{"formula": "Ga5ZnAg6", "sg": "C2/m, #12", "case": "(010) slab, film thickness 13.1 Å", "xc": "r²SCAN", "density of states within about 0.2 eV of the Fermi level [states/eV per atom]": 0.318}
{"formula": "Sc2AsSe", "sg": "R-3m", "case": "(11-20) surface, 5.7 Å film", "xc": "r²SCAN", "mean distance to the nearest neighbour [Å]": 2.662, "distance between the film's outermost nuclei [Å]": 4.114, "shortest distance between two atoms [Å]": 2.584}
{"formula": "Al10Co4TiTa", "sg": "C2/m, #12", "xc": "OFR2", "density of states within about 0.4 eV of the Fermi level [states/eV per atom]": 0.597}
{"formula": "AgFe2S3", "case": "(001)-oriented film, ca. 11 Å thick, outermost sulfur exchanged for tellurium", "xc": "GGA-PBEsol", "remark": "doubtful", "work function [eV]": 4.84}
{"formula": "CaTi2O4-type Al2MgO4", "case": "P substitutional on Mg (PMg), P doping level: 16.7%", "xc": "r²SCAN-L", "net spin moment of the cell [μB]": 0.998, "largest spin moment on one atom [μB]": 0.425}
{"formula": "Sn4Pt3", "sg": "C2/m, #12", "case": "(001) slab, film thickness 10.8 Å", "xc": "GGA-PBEsol", "surface energy [J/m2]": 0.95}
{"formula": "AlZnZr2", "sg": "Amm2, #38", "case": "(010) slab, film thickness 5.0 Å", "xc": "HSE12s", "density of states within about 0.2 eV of the Fermi level [states/eV per atom]": 0.914}
{"formula": "NiCoAs", "sg": "F-43m, #216", "case": "(110) slab, film thickness 9.5 Å", "xc": "PET-OMat-S (machine-learned potential)", "surface energy [J/m2]": 1.36}
{"formula": "AlZnYLa", "sg": "F-43m, #216", "case": "neutral La vacancy (VLa), 32-atom simulation cell", "xc": "BLYP", "density of states within about 0.4 eV of the Fermi level [states/eV per atom]": 0.844}
{"formula": "CdPb2S3", "sg": "Imm2, #44", "case": "P substitutional on S (PS) (4-fold site), site fraction 1/15", "xc": "r²SCAN", "calculated widest gap near the Fermi level [eV]": 0.704, "calculated gap between filled and empty levels [eV]": 0.000}
{"formula": "LaAgPb", "sg": "P63mc", "case": "(11-20) surface, 9.7 Å film", "xc": "PET-OMat-S (machine-learned potential)", "surface energy [J/m2]": 0.82}
{"formula": "Sc6GeTe5", "sg": "C2/m, #12", "case": "(010) slab, film thickness 18.3 Å", "xc": "r²SCAN", "work function [eV]": 3.24}
{"formula": "Cd3SSe2", "sg": "Cc, #9", "case": "(010) slab, film thickness 12.7 Å", "xc": "Stillinger-Weber (force field)", "surface energy [J/m2]": 0.84}
{"formula": "AlCdSbSe", "sg": "R3m, #160", "case": "(11-20) slab, film thickness 15.2 Å", "xc": "r²SCAN", "surface energy [J/m2]": 0.48}
{"formula": "CdI2", "sg": "P-3m1, #164", "case": "2D slab, 4-layer stack", "xc": "HISS+SOC", "calculated band gap [eV]": 3.30, "expt.": "bulk CdI2 (phase not stated): band gap = 3.5 eV"}
{"formula": "Mo3NbS3Se5", "sg": "Cm, #8", "case": "N substitutional on S (NS) (next to 2 Mo and 1 Nb), site fraction 1/6", "xc": "HSE06+D3(BJ)", "remark": "doubtful: the average over energy may be far from the value at the Fermi level itself, and can even change the other way", "density of states within about 0.4 eV of the Fermi level [states/eV per atom]": 0.193}
{"formula": "Ni8Fe3", "sg": "C2/m, #12", "case": "(001) slab, film thickness 8.6 Å", "xc": "r²SCAN", "density of states within about 0.2 eV of the Fermi level [states/eV per atom]": 0.774, "spin polarisation near the Fermi level [%]": -64.80, "largest spin moment on one atom [μB]": 3.237}
{"formula": "TaP", "sg": "I41md, #109", "case": "S substitutional on P (SP), site fraction 1/18", "xc": "GGA-PBEsol", "substitution energy [eV]": -0.17}
{"formula": "Ga3NAsSb", "sg": "Cm, #8", "xc": "HSE06", "calculated band gap [eV]": 0.00}
{"formula": "Rb2NiS2", "sg": "Immm", "case": "As substituting for S, 25% As", "xc": "HSE06", "calculated widest gap near the Fermi level [eV]": 0.744, "calculated gap between filled and empty levels [eV]": 0.744, "net spin moment of the cell [μB]": 1, "largest spin moment on one atom [μB]": 0.264}
{"formula": "1T-PtS2", "case": "Co substitutional on Pt (CoPt), Co doping level: 16.7%", "xc": "rVV10", "calculated gap between filled and empty levels [eV]": 0.000}
{"formula": "γ-Ge3N4", "sg": "Fd-3m, #227", "case": "Na substitutional on Ge (NaGe) (6-fold site), site fraction 1/12", "xc": "HSE06", "remark": "doubtful: it includes the strain energy of another functional's geometry", "substitution energy [eV]": 6.28}
{"formula": "Pd4Zr3SbPAs2", "sg": "Fmm2, #42", "xc": "rSCAN", "hole mass (harmonic mean over directions) [m_e]": 0.349}
{"formula": "wurtzite CdO", "xc": "GGA-PBEsol", "volume [Å³/atom]": 16.0, "expt.": "CdO (Fm-3m): volume = 12.94 Å³/atom (diffraction)"}